{"formula": "ordered CaHg0.5Zn0.5Te2", "sg": "R3m, #160", "xc": "GW (G0W0 from HSE06)", "calculated smallest direct gap [eV]": 1.659}
{"formula": "B8 BaO", "case": "(10-10)-plane biaxial strain: +2%", "xc": "vdW-DF2", "calculated smallest direct gap [eV]": 2.568, "observed": "unstrained BaO (NaCl type, Fm-3m): smallest direct gap = 3.98 eV (single crystal, 2 K, direct gap at X point)"}
{"formula": "ordered Mg0.25Hg0.5Zn0.25Te", "sg": "Pmm2, #25", "xc": "r2SCAN+rVV10+SOC", "calculated smallest direct gap [eV]": 0.556}
{"formula": "Sn3TeS3Se2", "sg": "Cm, #8", "xc": "HSE06+D3(BJ)", "calculated smallest direct gap [eV]": 0.602}
{"formula": "SnSi5", "sg": "I-4m2, #119", "case": "lattice parameters set to GeSi5 values", "xc": "HSE06", "calculated smallest direct gap [eV]": 0.648}
{"formula": "wurtzite ZnSe", "sg": "P63mc", "case": "+3.6% shear strain between [11-20] and [1-100]", "xc": "PBEsol", "calculated smallest direct gap [eV]": 1.197, "observed": "unstrained ZnSe (wurtzite, P63mc): band gap = 2.83 eV"}
{"formula": "NaAsTe2", "sg": "R-3m", "xc": "HSE06", "calculated smallest direct gap [eV]": 1.576}
{"formula": "GaBNP", "sg": "P3m1, #156", "case": "(10-10)-plane biaxial strain: -4.5%", "xc": "HSE06", "calculated smallest direct gap [eV]": 1.357}
{"formula": "RbYTe2", "sg": "R-3m, #166", "case": "lattice parameters set to RbScTe2 values", "xc": "HLE17", "calculated smallest direct gap [eV]": 2.438}
{"formula": "CaAl2Te4", "sg": "I422, #97", "case": "lattice parameters set to SrAl2Te4 values", "xc": "HSE06", "calculated smallest direct gap [eV]": 2.222}
{"formula": "ordered AgBTe0.5SSe0.5", "sg": "C2, #5", "case": "(001)-plane biaxial strain: +1.2%", "xc": "HSE06", "calculated smallest direct gap [eV]": 2.306}
{"formula": "monoclinic As2Se3", "sg": "P21/c", "case": "-3% uniaxial strain along [001]", "xc": "HSE06+D3(BJ)", "calculated smallest direct gap [eV]": 1.994, "strain energy [meV/atom]": 7.125, "tension-positive uniaxial stress [GPa]": -3.161, "observed": "unstrained As2Se3 (phase not stated): smallest direct gap = 2.0 eV (single crystal, 300 K, optical absorption)"}
{"formula": "Ba2LaNbO6", "sg": "I4/m, #87", "case": "uniaxial [100] strain of +1.6%, laterally clamped", "xc": "HSE06", "calculated smallest direct gap [eV]": 4.646, "strain energy [meV/atom]": 2.321, "tension-positive uniaxial stress [GPa]": 2.853}
{"formula": "SrAlInSnO6", "sg": "R3, #146", "case": "(11-20)-plane biaxial strain: -2%", "xc": "HSE06", "calculated smallest direct gap [eV]": 4.660}
{"formula": "Cd2MgS2Te", "sg": "P3m1, #156", "xc": "HSE06", "calculated smallest direct gap [eV]": 1.015, "directional harmonic mean hole mass ⟨1/mh*⟩⁻¹ [m_e]": 0.328}
{"formula": "Cs2Ca2AsBi", "sg": "P4mm", "xc": "DD-r2SCANH", "calculated smallest direct gap [eV]": 2.256}
{"formula": "VO4", "sg": "C2/c, #15", "xc": "GW (G0W0 from HSE06)", "calculated smallest direct gap [eV]": 3.451}
{"formula": "ordered K0.75Rb0.25F", "sg": "Cmmm, #65", "xc": "DD-RSH-CAM", "calculated smallest direct gap [eV]": 12.53}
{"formula": "ordered Ga0.5Al0.5BN2", "sg": "Cm, #8", "case": "(100) plane strained biaxially by -2.4%, remaining dimensions unchanged", "xc": "PBEsol", "calculated smallest direct gap [eV]": 3.946}
{"formula": "AlBN2", "sg": "R3m", "case": "at 20 GPa", "xc": "DD-RSH-CAM", "calculated smallest direct gap [eV]": 6.127}
{"formula": "YNbO4", "sg": "P2/c, #13", "xc": "HSE06", "calculated smallest direct gap [eV]": 5.335, "observed": "YNbO4 (C2/c): optical gap = 4.4 eV (at an unstated temperature, from Tauc plots of transmittance, on a single crystal)"}
{"formula": "BeCa3O4", "sg": "I-42m, #121", "xc": "HSE06", "calculated smallest direct gap [eV]": 5.326}
{"formula": "MgTl2SeSTe2", "sg": "P1", "xc": "RS-DDH", "calculated smallest direct gap [eV]": 0.955}
{"formula": "HfSnO4", "sg": "Cmmm, #65", "case": "under an applied pressure of 6 GPa", "xc": "N12-SX", "calculated smallest direct gap [eV]": 4.594}
{"formula": "ordered BeCd0.5Hg0.5S2", "sg": "I-4, #82", "xc": "HSE06", "calculated smallest direct gap [eV]": 2.904}
{"formula": "KH2N", "sg": "P21/m, #11", "xc": "GW (G0W0 from HSE06)", "calculated smallest direct gap [eV]": 5.444}
{"formula": "In3AlP3N", "sg": "Pmm2, #25", "xc": "MGGAC", "remark": "doubtful: the gap is so narrow that the bands may be crossed or inverted", "calculated smallest direct gap [eV]": 0.253}
{"formula": "ScAuO2", "sg": "R-3m, #166", "xc": "GW (G0W0 from HSE06)", "calculated smallest direct gap [eV]": 3.313}
{"formula": "ordered Hg0.2Cd0.8Se0.2Te0.8", "sg": "R3m, #160", "xc": "HSE06", "calculated smallest direct gap [eV]": 0.774}
{"formula": "NaLuO2", "sg": "P63/mmc, #194", "case": "under an applied pressure of 6 GPa", "xc": "DSH", "calculated smallest direct gap [eV]": 7.496}
{"formula": "NaBrF2", "sg": "P63/mmc, #194", "case": "lattice parameters set to NaClF2 values", "xc": "r²SCAN", "calculated smallest direct gap [eV]": 1.923}
{"formula": "GaAl3BP5", "sg": "R3m, #160", "case": "(0001)-plane biaxial strain: -2%", "xc": "HSE06", "calculated smallest direct gap [eV]": 1.881}